Simulation summary

DFT (r2SCAN) gives Ru2Co2NiSi10 (R3m, rhombohedral) (+3% biaxial strain in the (0001) plane, other dimensions held) an avg. NN distance rNN of 2.370 Å, a d_min(Si–first shell) of 2.280 Å and a longest Si–neighbour distance in the first coordination sphere of 2.765 Å.
DFT-PBEsol gives CSn2SiO8 (P3m1) an electron effective mass m* of 0.43 mₑ.
DFT-PBE predicts that In2AsSb (P4mm) (started as Pmm2) has a relative energy E_rel (reference: P4mm structure) of 0.00 meV atom⁻¹.
DFT-PBEsol gives copper cadmium tin selenide (Cu2CdSnSe4) (P-3m1, trigonal) (at 5 GPa) an average volume per atom of 23.5 Å^3/atom. As measured, Cu2CdSnSe4 (I-42m) at ambient pressure has a volume of 24.26 Å³/atom (diffraction).
DFT-PBEsol predicts that GeTi (Pm-3m, cubic) has a density of electronic states g(E) within roughly 0.2 eV on either side of the Fermi level of 1.561 states/eV per atom and an average band velocity magnitude at EF of 2.612 10⁵ m/s.
DFT (LDA) gives CaNi4O8 (R-3m, rhombohedral) a net magnetic moment μ of 0.14 μB/atom.
DFT-PBEsol gives a free-standing 2D crystal of thallium gallium telluride (TlGaTe2) (+0.75% uniaxial strain in its plane, at right angles to a shortest lattice vector) a ΔE vs. the undeformed cell of 0.247 meV atom⁻¹ and an in-plane uniaxial stress (+ tensile, − compressive) of 0.330 N/m.
DFT-PBEsol predicts that AuCuSn2 (P3m1, trigonal) (-3.6% biaxial strain in the (0001) plane) has a density of electronic states g(E) within roughly 0.4 eV on either side of the Fermi level of 0.336 states/eV per atom and an average in-plane stress (tensile positive) of -6.325 GPa.
DFT (LDA) predicts that In2SeS (P3m1, trigonal) (at 1.5 GPa) has a calculated Eg of 0.31 eV.
PW91 predicts that Nb5Si3 (P63/mcm) (at 8 GPa) has a density of electronic states g(E) within roughly 0.4 eV on either side of the Fermi level of 0.682 states/eV per atom.
DFT (LDA) predicts that 1T-SnSSe has a heat of formation of -0.41 eV per atom.
WC predicts that SnHfO4 (P-42_1m, tetragonal) has a hole eff. mass (directional harmonic avg.) of 1.774 mₑ.
DFT-PBEsol gives L12 LaPb3 (Pm-3m, cubic) an average volume per atom of 29.0 Å^3/atom. In the lab, it shows a volume of 30.16 Å³/atom (diffraction).
HSE06@PBE predicts that germanium difluoride (GeF2) (Pnma, orthorhombic) has a calculated lowest direct band-gap energy E_dir of 5.586 eV.
SevenNet-0 (machine-learned potential) predicts that YSbTe4 (P-6m2, hexagonal) (remark: doubtful: it relaxed to a cell whose proportions differ from the given one's by over 8%) has an average volume per atom of 35.8 Å^3/atom.
EAM (force field) gives Fe5Co2Pd2Ni (Amm2, orthorhombic) (+2% uniaxial strain along [100]) (remark: doubtful: it relaxed to a cell whose proportions differ from the given one's by over 8%) a ΔE vs. the undeformed cell of 0.852 meV atom⁻¹ and a uniaxial stress σ (positive in tension) of 1.082 GPa.